First-principles data

Task: estimate the TPSS result for the (001) facet of titanium dioxide (TiO2) in Pnma, no. 62 (18.0 Å film).
Answer: ionization energy 6.6 eV
In experiments on TiO2 (P42/mnm), the ionisation energy is 7.57 eV (single crystal, (001) face, UPS work function plus XPS valence-band edge).